At the PET-MAD-S 1.6 (machine-learned potential) level, Ge [Ia-3] shows a bulk modulus of 60 GPa. In the lab, Ge (phase not stated) shows a bulk modulus of 75.4 GPa (273 K, cubic, from single-crystal elastic constants). According to DFT-PBE, a sheet of Mo3ReS8 (-1% in-plane biaxial strain) has a WF of 4.20 eV. According to PBE+D3(BJ), MgSn$_3$O$_4$ [No. 99] has a theoretical density of 5.342 g/cm³, a nearest-neighbor distance averaged over all atoms of 2.146 Å, a lattice parameter a of 3.870 Å, a lattice parameter c of 9.224 Å and an avg. NN distance at the Mg site (4 neighbors) of 1.984 Å. At the CHGNet 0.3.0 (machine-learned potential) level, vacancy-ordered double perovskite Cs2PtCl6 [Fm-3m] (-1.5% biaxial strain in the (001) plane) shows a strain energy E$_s$ of 0.680 meV/atom and a direction-averaged in-plane stress σ$_{ip}$ (positive for tension) of -0.246 GPa. According to rSCAN, Sn$_5$Ge$_7$Si$_4$ [No. 156] has a V/N of 25.8 Å^3/atom. At the PW91 level, As2CdPt [R3m] shows a DOS near E$_F$ (about ±0.2 eV) of 0.557 states/eV per atom and a Fermi velocity averaged over the Fermi surface of 5.705 10⁵ m/s. According to GFN1-xTB (tight binding), ZrS$_2$ [No. 205] has a V/N of 20.8 Å^3/atom. At the DFT-PBE level, AlTiNbO6 [P42nm] shows an electron effective mass m* of 1.31 m_0. According to AM05, PtPd$_2$NiGe$_4$ [No. 6] (-4.5% equibiaxial strain in (001)) has a calculated energy band gap of 0.00 eV. At the DFT-PBE level, PbGe$_3$ [No. 156] shows a DOS near E$_F$ (about ±0.2 eV) of 0.194 states/eV per atom and a Fermi velocity averaged over the Fermi surface of 4.149 10⁵ m/s. According to MS2, a 2D form of Ge$_4$Te$_3$S (under an in-plane biaxial strain of +1.6%) has an ionization potential (IP) of 4.61 eV. According to DFT-PBEsol, RbNaLi$_2$O$_2$ [No. 31] (-1.2% uniaxial strain parallel to [001]) has a calculated E$_g$ (direct) of 1.665 eV. According to PBE+D3, PbAlS$_2$F [No. 123] (shear strain of +4.5% between the [001] and [100] directions) has a strain energy E$_s$ of 6.092 meV/atom and a τ of 2.443 GPa. At the DFT-PBE level, Ba$_2$LaSbO$_6$ [No. 148] (-1% equibiaxial strain in (0001)) (remark: without LO-TO splitting) shows a top zone-centre optical mode of 684 1/cm. According to HSE06@PBE, B$_6$N$_5$As [No. 189] has a calculated energy band gap of 1.56 eV. At the DFT-PBE level, InGa3Sb4 [Pm] (-4.5% uniaxial strain along [001], other dimensions held) shows a strain energy E$_s$ of 16.73 meV/atom and a uniaxial stress σ (positive in tension) of -3.833 GPa. At the DFT-PBE level, Al$_2$PAs [No. 156] shows a V/N of 22.2 Å^3/atom. At the PET-OMat-S (machine-learned potential) level, NbMoGe$_2$Si$_2$ [No. 6] (+1.5% equibiaxial strain in (001)) shows a strain energy E$_s$ of 6.627 meV/atom and a direction-averaged in-plane stress σ$_{ip}$ (positive for tension) of 4.343 GPa. At the DFT-PBE level, HfSiO$_4$ [No. 166] (remark: doubtful) shows a reciprocal of the direction-averaged inverse hole effective mass of 1.957 m_0. At the DFT-PBEsol level, IrMnSb [No. 216] (lattice fixed to that of NiMnSb) shows a nearest-neighbor distance averaged over all atoms of 2.520 Å and an avg. NN distance at the Ir site (8 neighbors) of 2.520 Å. At the WC level, NiO [No. 225] shows a DOS near E$_F$ (about ±0.2 eV) of 0.649 states/eV per atom, a Fermi velocity averaged over the Fermi surface of 3.053 10⁵ m/s, a spin polarisation near the Fermi level of 1.69 % and a maximum site-projected spin moment of 1.383 Bohr magnetons. When it is measured, the ordered moment is 1.81 μB (for Ni, neutron diffraction). According to LDA (VWN), Cd$_2$SnSe$_2$Te [No. 156] (at 6 gigapascals) has a DOS near E$_F$ (about ±0.2 eV) of 0.148 states/eV per atom. According to PBEsol+D3, AuAlS$_2$ [No. 194] has a V/N of 18.7 Å^3/atom. According to DFT (LDA), GeZrO4 [Pmmn] has a V/N of 10.2 Å^3/atom. In experiments on GeZrO4 (I41/a), the volume is 10.41 Å³/atom (diffraction).